GGA-PBE predicts that La₆Mg₇Ag₅ intermetallic (P6̄2m) has a volume of 27 Å3/atom.

r²SCAN gives TlAg3O3 (C2/c) a volume of 15 Å3/atom.

rev-vdW-DF2 gives KAu intermetallic (I4/mmm) a volume of 47 Å3/atom.

r²SCAN gives La₂CuTiO₆ (lanthanum copper titanium oxide) (P2₁/c) a volume of 12 Å3/atom.

r²SCAN predicts that HfOSe (P2₁3) has a volume of 16 Å3/atom.

r²SCAN gives ThN₂ (thorium nitride) (C2/c) a volume of 14 Å3/atom.

r2SCAN+rVV10 predicts that Ta3NbSiTe4 (Pbam) has a volume of 26 Å3/atom.

r²SCAN gives Zn2AuGaO4 (R-3m) a volume of 12 Å3/atom.

r²SCAN gives RbK3S2 (R3m) a volume of 35 Å3/atom.

r²SCAN predicts that Eu₂TiWO₆ (europium titanium tungsten oxide) (Fm3̄m) has a volume of 12 Å3/atom.

r²SCAN predicts that Ag₂AsCl₅ (P1̄) has a volume of 26 Å3/atom.

r2SCAN+rVV10 predicts that K₃SbSe₄ (I4̄3m) has a volume of 31 Å3/atom. Experiment gives K3SbSe4 (R3c) a volume of 31.74 Å³/atom (diffraction).

r2SCAN+D3 gives MgCd₃Te₄ (magnesium cadmium telluride) (R3m) a volume of 34 Å3/atom.

GGA-PBE predicts that LiGaGe (lithium gallium germanide) (P6₃mc) has a volume of 18 Å3/atom. When it is measured, the volume is 17.07 Å³/atom (diffraction).

GGA-PBE gives PrPt₃Be intermetallic (P4mm) a volume of 18 Å3/atom.

r²SCAN gives Li₃FeF₆ (lithium iron fluoride) (R3̄) a volume of 10 Å3/atom.

r2SCAN+rVV10 predicts that Bi₄OSe₂ (R3̄m) has a volume of 27 Å3/atom.

r2SCAN+U gives MnMo2O4 (P2/m) a volume of 12 Å3/atom.

r²SCAN gives α-HgNa a volume of 25 Å3/atom. Measurements on it find a volume of 25.26 Å³/atom (diffraction).

r²SCAN predicts that SnCoBr₅F (P2₁) has a volume of 29 Å3/atom.

r2SCAN+U gives Ba₂Mn₂O₅ (barium manganese oxide) (Cmcm) a volume of 15 Å3/atom.

r²SCAN gives SrHfO3 (Cmcm) a volume of 13 Å3/atom.

r2SCAN+rVV10 predicts that Al₂K₂As₂O₇ (Imm2) has a volume of 17 Å3/atom.

r²SCAN gives Y₂ScGe₂ (yttrium scandium germanide) (Immm) a volume of 23 Å3/atom.